Calculated properties

Formula & Symmetry & Case & Method & Remark & Result & experiment \\
\hline
PtCo4Nb & F-43m & under biaxial strain of +3% in the (001) plane, other dimensions fixed & r2SCAN & doubtful & orbital moment of the most magnetic element 0.048 μB; energy relative to the unstrained cell 31.53 meV/atom; mean in-plane stress, positive in tension 12.51 GPa & - \\
Zr2Hf2C3O & R-3m & under an applied pressure of 10 GPa & SOGGA11 & - & density of states within about 0.2 eV of the Fermi level 0.280 states/eV per atom & - \\
orthorhombic Sr2Si & Pnma & - & r2SCAN & - & lattice constant a 8.132 Å; lattice constant b 5.147 Å; lattice constant c 9.581 Å; density 3.367 g/cm³; mean distance to the nearest neighbour 3.204 Å & a = 8.11, b = 5.15, c = 9.54 Å (diffraction, on the paper's own axes) \\
CsK3S2 & I-42d & - & HSE06 & - & density 2.339 g/cm³; mean distance to the nearest neighbour 3.247 Å; lattice constant a 7.648 Å; lattice constant c 15.26 Å & - \\
CrLaH6 & R-3m & - & HSE06 & not the ground state & lowest optical phonon at the zone centre (negative if imaginary) 109.6 cm⁻¹ & - \\
zinc blende MgSe & - & applied [001]–[110] shear of +1.12% & PET-MAD-S 1.6 (machine-learned potential) & - & energy relative to the unstrained cell 0.315 meV/atom; shear stress 0.313 GPa & - \\
HgF & I4/mmm & at 0.5 GPa & r2SCAN+D3(BJ) & - & volume 17.8 Å³/atom & HgF (I4/mmm) at ambient pressure: volume 18.25 Å³/atom (diffraction) \\
BiSnSrNaO6 & F-43m & - & PBEsol & - & theoretical band gap 0.00 eV & - \\
PbW2Ta & Ama2 & - & SevenNet-0 (machine-learned potential) & doubtful: it relaxed to a cell whose proportions differ from the given one's by over 8%; without LO-TO splitting & top optical phonon 179 cm-1 & - \\
VSe & P63/mmc & (10-10) biaxial strain, ε = -1.2% & HISS & not the ground state & largest spin moment on one atom 2.744 μB & - \\
Fe2YbGe2 & I4/mmm & AFM stacking of FM (110) layers & BLYP & 4f moments left out & net moment 0.00 μB/atom & - \\
In4GeBi2Te & I-42m & in the In4GeSb2Te lattice & r2SCAN & - & bulk modulus 48 GPa & - \\
Mg6FeGe2 & P-62m & - & HSE03 & doubtful: the run may have ended in a false, metastable or unconverged electronic or spin state & net moment 0.24 μB/atom & - \\
Mg5SrGe2O & Cm & - & PBEsol & - & density of states within about 0.2 eV of the Fermi level 0.256 states/eV per atom & - \\
Rb2TeCl4Br2 & I4/mmm & on the lattice of Cs2TeCl4Br2 & WC & - & mean electron mass 0.66 m_e & - \\
CdK2GeSe4 & I-4 & - & LDA & - & volume 28.2 Å³/atom & - \\
ZnEuSbF & P4/nmm & applied [001]–[100] shear of +2.25% & PBEsol+SOC & - & theoretical band gap 0.00 eV & - \\
Pt6TiIn & P4/mmm & - & PBEsol & - & energy of formation -0.67 eV/atom & - \\
Ag2CuSnSe4 & I-4 & - & optB88-vdW & - & density of states within about 0.2 eV of the Fermi level 0.633 states/eV per atom & - \\
GaInZr4C2 & R-3m & - & PBEsol & - & elastic constant C33 220.0 GPa; elastic constant C44 72.16 GPa; Poisson's ratio (Hill average) 0.243; longitudinal speed of sound in a polycrystal 5.865 km/s; transverse speed of sound in a polycrystal 3.416 km/s; elastic Debye temperature 437.5 K & - \\
La6P2SbAs3 & Cm & in the Y6P2SbAs3 lattice & r2SCAN+D3(BJ)-ATM & - & density of states within about 0.4 eV of the Fermi level 0.185 states/eV per atom & - \\
RhNiV2 & Cmcm & +3% uniaxial deformation along [100] & PBEsol & - & density of states within about 0.2 eV of the Fermi level 1.120 states/eV per atom; energy relative to the unstrained cell 4.401 meV/atom; uniaxial stress, positive in tension 3.870 GPa & - \\
W4TiTa & C2/m & - & EAM (force field) & - & volume 16.4 Å³/atom & - \\
Au8TaSc & P4/m & - & HSE06 & doubtful: it includes the strain energy of another functional's geometry & energy of formation -0.30 eV/atom & - \\